First-principles data

1. ScVO4 (space group C2/c), Hf substituting for Sc, 1 in 4: DFT-PBEsol calculated widest DOS gap near the Fermi level EF 2.237 eV, calculated gap between the highest occupied and lowest unoccupied levels 0.000 eV [measured: undoped ScVO4 (I41/amd): optical gap = 3.49 eV (77 K, lowest band of the luminescence excitation spectrum)]
2. Ca2TeF2 (space group I4/mmm): DFT-HSE06 calculated widest DOS gap near the Fermi level EF 2.245 eV, calculated gap between the highest occupied and lowest unoccupied levels 2.245 eV
3. Ga2Lu2B4O11N (space group P1): HISS calculated widest DOS gap near the Fermi level EF 4.279 eV, calculated gap between the highest occupied and lowest unoccupied levels 4.279 eV, largest on-site spin moment 0.520 μB
4. cubic Y2O3, substitutional hydrogen on the oxygen site, 1/24 substitution: evGW@r²SCAN calculated widest DOS gap near the Fermi level EF 3.650 eV, calculated gap between the highest occupied and lowest unoccupied levels 2.254 eV [measured: undoped Y2O3 (Ia-3): band gap = 5.6 eV (approximate)]
5. cotunnite-type CaF2, substitutional tungsten on the calcium site, 1/8 substitution: mBJ calculated widest DOS gap near the Fermi level EF 4.671 eV, calculated gap between the highest occupied and lowest unoccupied levels 3.855 eV [measured: undoped CaF2 (Fm-3m): optical gap = 11.11 eV (single crystal, synchrotron normal-incidence reflectance)]
6. Ta4SrO11 (space group P6322), substitutional bismuth on the tantalum site (site 1 of 2), 1/8 substitution: DFT-HSE06 calculated widest DOS gap near the Fermi level EF 3.758 eV, calculated gap between the highest occupied and lowest unoccupied levels 3.758 eV
7. GaIn3As4 (space group R3m), neutral fluorine interstitial, 48 atoms/cell: DFT-HSE06 calculated widest DOS gap near the Fermi level EF 0.309 eV, calculated gap between the highest occupied and lowest unoccupied levels 0.000 eV [measured: undoped In0.75Ga0.25As (alloy, F-43m): band gap = 0.57 eV (12 K, band-to-band photoluminescence peak)]
8. orthorhombic NbKO3, substitutional germanium on the niobium site, 1/8 substitution: LC-ωPBE (remark: doubtful: the run may have ended in a false, metastable or unconverged electronic or spin state) calculated widest DOS gap near the Fermi level EF 4.308 eV, calculated gap between the highest occupied and lowest unoccupied levels 0.000 eV
9. ScKS2 (space group R-3m): DFT-HSE06 calculated widest DOS gap near the Fermi level EF 2.822 eV, calculated gap between the highest occupied and lowest unoccupied levels 2.822 eV
10. WMn2Ba3O9 (space group P-3m1), substitutional platinum on the manganese site, 1/4 substitution: r²SCAN0 calculated widest DOS gap near the Fermi level EF 1.516 eV, calculated gap between the highest occupied and lowest unoccupied levels 1.516 eV, total spin magnetic moment of the cell 13 μB, largest on-site spin moment 4.271 μB
11. orthorhombic MgSiN2 (space group Pna21), substitutional beryllium on the magnesium site, 1/8 substitution: DFT-PBEsol (remark: doubtful: the cell isn't fully relaxed) calculated widest DOS gap near the Fermi level EF 4.132 eV, calculated gap between the highest occupied and lowest unoccupied levels 4.132 eV [measured: undoped MgSiN2 (wurtzite-type superstructure, orthorhombic, Pna21): band gap = 5.6 eV (powder, X-ray absorption and emission spectroscopy)]
12. MnRb2F5 (space group P4/mmm), substitutional lead on the manganese site, 1/4 substitution: BEEF-vdW (remark: doubtful) calculated widest DOS gap near the Fermi level EF 0.723 eV